DFT results

DFT (LDA) gives TaVCrC [#164] (external pressure of 3 GPa) a volume per atom of 12 Å³ per atom.
Experiment gives TaSe2 (P63/mmc) a volume of 21.75 Å³/atom (diffraction). PBE+D3(BJ) gives tantalum diselenide (TaSe2) [#166] a volume per atom of 21 Å³ per atom.
DFT-PBEsol predicts that Ta3Ga2 [#127] has a volume per atom of 16 Å³ per atom.
DFT-PBE gives La6Co12PdZn4 [#229] a volume per atom of 17 Å³ per atom.
PET-OMat-S (machine-learned potential) predicts that Mo3Mn3IrAu [#6] has a volume per atom of 14 Å³ per atom.
MACE-MPA-0 (machine-learned potential) gives W2Ta2GeSi7 [#6] a volume per atom of 14 Å³ per atom.
SevenNet-l3i5+D3(BJ) (machine-learned potential) predicts that Ba2TiSnO6 [#123] has a volume per atom of 14 Å³ per atom.
MACE-MPA-0 (machine-learned potential) predicts that Mg6ZnS7 [R-3m] has a volume per atom of 18 Å³ per atom.
DFT-r2SCAN predicts that BST50 (BaSrTi2O6) [#25] (+1.6% [001] uniaxial strain) has a volume per atom of 13 Å³ per atom.
GFN1-xTB (tight binding) gives Zr2S3Se [#156] (remark: doubtful: it relaxed to a cell whose proportions differ from the given one's by over 8%) a volume per atom of 22 Å³ per atom.
rev-vdW-DF2 predicts that HfMoSTe3 [#156] has a volume per atom of 26 Å³ per atom.
DFT-PBE gives SrPbTi2O6 [#99] (external pressure of 2.5 GPa) a volume per atom of 12 Å³ per atom.